First-principles data

compound & space group & system & expt. & method & remark & result \\
\hline
Ga₅AlAs₆ & P3m1 & - & - & rSCAN & - & calculated largest spacing between adjacent energy levels near the Fermi level 1.010 eV; calculated energy gap between occupied and unoccupied states 1.010 eV \\
MnCr₂S₄ & I4₁/amd & - & - & DFT-r2SCAN & - & calculated largest spacing between adjacent energy levels near the Fermi level 0.920 eV; calculated energy gap between occupied and unoccupied states 0.920 eV \\
cubic perovskite CsCdF₃ & Pm3̄m & fluorine-site oxygen (OF), dopant: O, 4.17% & - & HSEsol & doubtful & calculated largest spacing between adjacent energy levels near the Fermi level 2.877 eV \\
delafossite CuAlO₂ & R3̄m & aluminum-site germanium (GeAl), 1-in-7 doping, with +0.8% equibiaxial strain parallel to (0001) & - & PBE+U+D3(BJ) & - & calculated largest spacing between adjacent energy levels near the Fermi level 1.606 eV; calculated energy gap between occupied and unoccupied states 0.000 eV \\
InAl₂P₂As & P3m1 & arsenic-site silicon (SiAs), substituted fraction x = 1/9 & - & DFT-PBEsol & - & calculated largest spacing between adjacent energy levels near the Fermi level 1.141 eV; calculated energy gap between occupied and unoccupied states 0.000 eV \\
ordered InSe₀.₇₅S₀.₂₅ & P3m1 & - & - & HSE06@PBE & - & calculated largest spacing between adjacent energy levels near the Fermi level 1.116 eV; calculated energy gap between occupied and unoccupied states 1.116 eV \\
TiSiC₂ & P3m1 & - & - & HSEsol & - & calculated largest spacing between adjacent energy levels near the Fermi level 1.454 eV; calculated energy gap between occupied and unoccupied states 1.454 eV \\
γ-GaSe & R3m & neutral vacant selenium site (VSe) (site 1 of 2), 28-atom simulation cell, -1.5% equibiaxial strain parallel to (0001) & undoped GaSe (R3m): band gap = 2.0 eV & HSE06@PBE & - & calculated largest spacing between adjacent energy levels near the Fermi level 1.214 eV; calculated energy gap between occupied and unoccupied states 1.214 eV \\